Calculated properties

| Compound | Symmetry | System | Theory | Remark | Theoretical E_g [eV] | experiment |
|---|---|---|---|---|---|---|
| GeSiSe₃ | C2/m | - | r2SCAN+D4 | - | 1.10 | - |
| La₃Sb₅O₁₂ | I4̄3m | - | HSE06 hybrid DFT | - | 4.35 | - |
| barium copper tin selenide BaCu₂SnSe₄ | Ama2 | - | HSE06 hybrid DFT | - | 1.63 | band gap = 1.72 eV (orthorhombic) |
| ordered KTe₀.₅S₁.₅ | P2₁/c | - | HSE06 hybrid DFT | - | 3.25 | - |
| barium platinum silicide Ba₂PtSi₃ | Fmmm | - | r2SCAN meta-GGA | - | 0.00 | - |
| KScS2 | R-3m | - | r2SCAN+rVV10 | - | 2.08 | - |
| Tl₂SnAs₂Se₆ | P3̄ | - | HSE06 hybrid DFT | - | 1.06 | band gap = 1.08 eV (powder, diffuse reflectance) |
| Cs2Sn2ICl5 | Amm2 | - | HSE06 hybrid DFT | - | 1.56 | - |
| NbS2Br2 | C2/m | - | HSE06 hybrid DFT | - | 2.34 | - |
| potassium copper niobium sulfide KCu₂NbS₄ | Ama2 | - | DD-r2SCANH with spin-orbit coupling | - | 3.26 | - |
| barium magnesium phosphide BaMg₂P₂ | P3̄m1 | - | evGW0 | - | 2.26 | - |
| weberite Sr₂Sb₂O₇ | - | - | G0W0 with spin-orbit coupling | - | 4.05 | band gap = 3.86 eV (powder, UV-vis diffuse reflectance) |
| příbramite (CuSbSe₂) | - | - | HSE06 hybrid DFT | - | 1.21 | optical gap = 1.05 eV (orthorhombic, single crystal, solvothermally grown) |
| cubic perovskite BaTiO₃ | - | - | HSE06 hybrid DFT | - | 3.26 | band gap = 3.41 eV (thermal gap from high-temperature equilibrium conductivity (above 600 C), conductivity minimum vs PO2) |
| CaSi7N10 | Pc | - | r2SCAN meta-GGA | - | 4.30 | - |
| barium praseodymium tantalum oxide Ba₂PrTaO₆ | R3̄ | - | r2SCAN meta-GGA | 4f levels left out | 4.10 | - |
| Ag8Bi7ScF32 | I4/mmm | - | r2SCAN0 | - | 5.15 | - |
| KCu3Se2 | C2/m | - | r2SCAN meta-GGA | - | 0.39 | - |
| BaSrMgTeO6 | F-43m | - | HSE06 hybrid DFT | - | 4.34 | - |
| MgZrO3 | R-3 | - | QSGW | - | 8.34 | - |
| In₂Si₂O₇ | C2/m | - | DD-r2SCANH with spin-orbit coupling | - | 6.44 | - |
| CaAl2Si2 | P-3m1 | - | HSE06 with spin-orbit coupling | - | 0.00 | band gap = 0 eV (CaAl2Si2 type, a metal, no gap) |
| iron cobalt germanide FeCoGe₄ | P4/nmm | - | r2SCAN meta-GGA | - | 0.00 | - |
| GeSb₄Se₇ | P3̄m1 | start: HSE06 | GW (G0W0 from HSE06) | - | 0.52 | - |